First-principles data

| Formula | Symmetry | Case | Theory | Remark | Cell volume per atom [Å³ per atom] | observed |
|---|---|---|---|---|---|---|
| Cr$_{3}$MoNbC$_{2}$ | No. 8 | uniaxial [001] strain of -1% | DFT-r2SCAN | - | 11 | - |
| CS$_{2}$ | No. 167 | - | r²SCAN+D3(BJ) | - | 26 | - |
| La2Te2S | R-3m | +1.5% biaxial strain in the (0001) plane | rev-vdW-DF2 | - | 35 | - |
| BiPtTlO$_{6}$ | No. 149 | (10$\bar{1}$0) in-plane biaxial strain of +0.8% | DFT-r2SCAN | - | 13 | - |
| ordered Al₀.₅In₀.₂₅Ga₀.₂₅Se₀.₅S₀.₅ | P1 | - | PET-OMat-S+D3(BJ) (machine-learned potential) | doubtful: it relaxed to a cell whose proportions differ from the given one's by over 8% | 24 | - |
| V3RhPt4 | Amm2 | at 4 GPa | DFT-r2SCAN | - | 14 | - |
| Cr$_{4}$BC | No. 97 | (001) in-plane biaxial strain of +1.6% | DFT-r2SCAN | - | 9 | - |
| Tl$_{2}$O | No. 166 | uniaxial [11$\bar{2}$0] strain of +0.75% | rev-vdW-DF2 | - | 23 | unstrained Tl2O (R-3m): volume 22.51 Å³/atom (diffraction) |
| Pt$_{2}$Ca$_{3}$Sr$_{2}$ | No. 12 | - | mBEEF | - | 33 | - |
| KMgBiI6 | P312 | - | optB88-vdW | - | 42 | - |
| LiCN | Cc | at 0.5 GPa | SOGGA | - | 14 | LiCN (Pnma) at ambient pressure: volume 17.69 Å³/atom (diffraction) |
| Cu6Hf2TaAs6 | P-31m | +3% biaxial strain in the (11-20) plane | PET-OMAD-S (machine-learned potential) | - | 17 | - |
| Sb$_{6}$WO$_{12}$ | No. 148 | - | PET-OMat-S (machine-learned potential) | - | 18 | - |
| ordered Ta$_{0.5}$Nb$_{0.5}$Rh$_{3}$ | No. 123 | (001) in-plane biaxial strain of -4.5% | DFT-PBEsol | - | 14 | - |
| AgPdHf | No. 107 | uniaxial [110] strain of +1% | vdW-DF2 | - | 19 | - |
| CdZrF6 | P-31c | - | PET-MAD-S 1.6 (machine-learned potential) | - | 16 | - |
| Ni$_{6}$Sc$_{4}$SiGe | No. 164 | - | DFT-r2SCAN | - | 14 | - |
| TiAgLaO$_{4}$ | No. 129 | 3 GPa | PET-OMAD-S (machine-learned potential) | - | 13 | TiAgLaO4 (P4/nmm) at ambient pressure: volume 13.31 Å³/atom (diffraction) |
| H$_{4}$NiO$_{2}$Br$_{2}$ | No. 12 | - | DFT-r2SCAN | - | 13 | - |
| Ti$_{3}$Zr$_{2}$Ge$_{4}$ | No. 14 | 8 GPa | DFT-r2SCAN | - | 16 | - |
| CsSnBr3 | P4/mbm | +1.5% biaxial strain in the (001) plane | PET-OMat-S (machine-learned potential) | - | 42 | - |
| Mg$_{4}$HgS$_{3}$Se$_{2}$ | No. 44 | - | DFT-PBEsol | - | 24 | - |
| CuAg$_{2}$BaF$_{8}$ | No. 82 | 10 GPa | DFT-r2SCAN | - | 12 | - |
| ZrNbCN | Pmma | +0.5% biaxial strain in the (001) plane | DFT-r2SCAN | - | 12 | - |